Simulation summary

[r²SCAN] Ba2SeF2 (I4/mmm) (remark: doubtful): hole effective mass (harmonic mean over directions) = 1.147 m_0
[r²SCAN] Cd2SiGeN4 (I-4): hole effective mass (harmonic mean over directions) = 1.092 m_0, maximum zone-centre phonon frequency ω_max of the modelled cell = 857.3 1/cm, ΔH_mix relative to CdGeN2 (I-42d) and CdSiN2 (I-42d) = 3.836 meV/atom
[SCAN+rVV10] LiAlO2 (I41/amd): volume = 7.7 Å^3/atom; vs experiment: LiAlO2 (P41212): volume = 10.52 Å³/atom (diffraction)
[r²SCAN] SrCa4Mg (P4/mmm): phonon-induced electrical resistivity parallel to the basal plane at room temperature = 14.50 μΩ cm, phonon-limited electrical resistivity ρc at room temperature = 17.58 μΩ cm, e-ph coupling constant = 0.207, electron mean free path at room temperature = 11.95 nm
[MS2] MnCo2Ge (Fm-3m), at 10 GPa: calculated band-gap energy = 0.00 eV; vs experiment: MnCo2Ge (L21 Heusler, Fm-3m) at ambient pressure: band gap = 0 eV (metallic, no gap)
[r²SCAN] TaMo5 (P2/m), uniaxially strained by +1% along [100] (remark: without LO-TO splitting): maximum zone-center phonon frequency (no LO-TO splitting) = 275 1/cm
[r²SCAN] ZrSnTaSe4Te2 (Cm): E_f = -0.79 eV atom⁻¹
[r²SCAN-L] Ni3In (P63/mmc): near-Fermi-level density of states (DOS, window half-width ≈ 0.4 eV) = 1.014 states/eV per atom, DOS spin polarization near EF = -30.97 %, largest atomic spin magnetic moment = 0.241 Bohr magnetons
[MACE-MPA-0 (machine-learned potential)] SrTiO3 (R3c): E_f = -3.30 eV atom⁻¹; vs experiment: SrTiO3 (Pm-3m): formation enthalpy = -398.9 kcal/mol
[TASK] Ba2LaRuO6 (R-3), uniaxially strained by +2% along [0001], zero transverse strain (remark: not the ground state): largest atomic spin magnetic moment = 2.185 Bohr magnetons; vs experiment: unstrained Ba2LaRuO6 (P-1): ordered moment = 1.96 μB (powder, for Ru, neutron diffraction)
[AM05] CaBeSbH (P3m1): total (electronic + ionic) dielectric constant = 16.2
[optB86b-vdW] InGa2N2Sb (P1): calculated band-gap energy = 0.00 eV
[HSE06] LiCuGa2O4 (P-6m2): calculated band-gap energy = 2.19 eV
[r²SCAN] LaNiPdAs2 (I-4m2), under biaxial strain of +1.5% in the (110) plane, other dimensions fixed: near-Fermi-level density of states (DOS, window half-width ≈ 0.2 eV) = 0.402 states/eV per atom, strain energy Es = 6.027 meV/atom, average in-plane normal stress (+ tensile, − compressive) = 3.288 GPa
[GGA-PBEsol] NaAcPb2Se4 (I4/mmm): volume = 28.8 Å^3/atom
[MACE-MPA-0 (machine-learned potential)] ZrAu2Zn (P4/mmm) (remark: without LO-TO splitting): maximum zone-center phonon frequency (no LO-TO splitting) = 153 1/cm
[GGA-PBEsol] hexagonal InGaO3 (P63/mmc), -1.5% uniaxial strain along [11-20]: lowest zone-center optical phonon frequency (negative if imaginary) = 81.56 1/cm, mean clamped-ion dielectric constant = 4.585, directionally averaged long-wavelength refractive index = 2.141
[r²SCAN+D3(BJ)-ATM] Hg4BeSeTe4 (R3m): volume = 31.2 Å^3/atom
[r²SCAN] RbNaTiO3 (Cmcm): conduction-band effective mass = 1.78 m_0
[GGA-PBEsol] HfZr3CN3 (Pm-3m): near-Fermi-level density of states (DOS, window half-width ≈ 0.2 eV) = 0.282 states/eV per atom, G_VRH = 172.2 GPa, Young's modulus E in the Hill approximation = 424.9 GPa, elastic stiffness c11 = 581.1 GPa, elastic stiffness c12 = 108.8 GPa, elastic stiffness c44 = 139.0 GPa
[HSE06] SiO2 (I-4): volume = 16.3 Å^3/atom; vs experiment: SiO2 (P3221): volume = 13.03 Å³/atom (diffraction)
[r²SCAN] LiScC (F-43m), +2% uniaxial strain along [111]: calculated band-gap energy = 1.21 eV
[r²SCAN] LaAuSi (I-4m2) (remark: doubtful): c-axis resistivity scaling figure of merit (ρ0λ) = 50.30 10⁻¹⁶ Ω m²
[WC] LiMgLaPd2 (I-4m2), uniaxially strained by -0.8% along [100]: near-Fermi-level density of states (DOS, window half-width ≈ 0.2 eV) = 0.485 states/eV per atom
[r²SCAN] Mn3Ir (Pm-3m) (remark: doubtful): magnetic moment per atom = 2.27 μB per atom
[GGA-PBEsol] RbLiGeF6 (P312): elastic stiffness c33 = 45.21 GPa, elastic stiffness c44 = 14.07 GPa, Poisson's ratio (Voigt–Reuss–Hill average) = 0.293, polycrystalline longitudinal sound velocity = 3.725 km s⁻¹, transverse sound velocity vt of the polycrystalline aggregate = 2.015 km s⁻¹, elastic-constant Debye temperature TD = 268.2 K
[LDA] Mg3Nb2O8 (C2/m), -1.5% uniaxial strain along [001]: volume = 11.4 Å^3/atom
[PET-OMAD-S (machine-learned potential)] rock-salt CdO, +0.8% (001) biaxial strain: strain energy Es = 1.010 meV/atom, average in-plane normal stress (+ tensile, − compressive) = 1.522 GPa
[rSCAN] SrZnAg (P-6m2), cell parameters taken from SrAuAg (remark: doubtful): mean carrier speed at the Fermi energy = 5.886 10⁵ m/s
[r²SCAN+D3(BJ)] Zn2SiGeSe6 (R3): hole effective mass (harmonic mean over directions) = 0.348 m_0, maximum zone-centre phonon frequency ω_max of the modelled cell = 360.7 1/cm, ΔH_mix relative to ZnGeSe3 (R-3) and ZnSiSe3 (R-3) = 0.899 meV/atom
[HSE06+D3(BJ)] VS2 (R-3m), -0.8% (0001) biaxial strain: volume = 15.7 Å^3/atom
[HSE06] VRu2Mg (Fm-3m), at 10 GPa (remark: without LO-TO splitting): maximum zone-center phonon frequency (no LO-TO splitting) = 393 1/cm